Crystal, Space group, Case, Functional, Remark, Result, expt.
Cd3HgTe4, R3m, +0.75% uniaxial strain along [1-100], HSE06, -, "computed smallest direct gap 0.886 eV; energy relative to the unstrained cell 0.264 meV/atom; uniaxial stress, positive in tension 0.320 GPa", "Cd0.75Hg0.25Te (alloy, F-43m): optical gap = 1.15 eV (film, electrodeposited as x = 0.72, annealed at 300 C with Hg loss, optical absorption)"
V2CrMo2, No. 107, -, PBEsol, -, density of states within about 0.4 eV of the Fermi level 0.681 states/eV per atom; highest zone-centre vibration of the computed cell 313.9 cm⁻¹; energy of mixing from V2Cr3 and V2Mo3 in the I4/mmm structure 27.11 meV/atom, -
pyrite-type TiO2, -, -, GFN1-xTB (tight binding), -, volume 8.6 Å³ per atom, TiO2 (P42/mnm): volume = 10.38 Å³/atom (diffraction)
ReVB2, No. 38, -, HSE06, without LO-TO splitting, top optical phonon 757 cm⁻¹, -
GeTaSi2C3Sn, No. 8, -, PET-MAD-S 1.6 (machine-learned potential), -, shear modulus (Hill average) 55.61 GPa; Young's modulus (Hill average) 147.8 GPa; Poisson's ratio (Hill average) 0.329; longitudinal speed of sound in a polycrystal 5.887 km/s; transverse speed of sound in a polycrystal 2.974 km/s; elastic Debye temperature 399.6 K, -
CsKAuP, Ama2, on the lattice of RbKAuP, r2SCAN, without LO-TO splitting, top optical phonon 320 cm⁻¹, -
Sn2Pb3Se6, No. 5, on the lattice of Sn2Ge3Se6, r2SCAN, -, computed band gap 0.00 eV, -
CsInSe, No. 12, -, PBEsol, -, volume 39.5 Å³ per atom, -
Ag2In2GeO6, No. 12, -, PBEsol, doubtful, mean electronic relative permittivity 4.567; long-wavelength refractive index (mean over directions) 2.137, -
HfTaPt4, No. 47, -, rev-vdW-DF2, -, density of states within about 0.2 eV of the Fermi level 0.306 states/eV per atom, -
MgO, No. 176, -, LDA, -, volume 13.8 Å³ per atom, "MgO (Fm-3m): volume = 9.35 Å³/atom (300 K, diffraction)"
hcp Au, No. 194, -, BEEF-vdW, -, computed band gap 0.00 eV, "Au (Fm-3m): band gap = 0 eV (a metal, no gap)"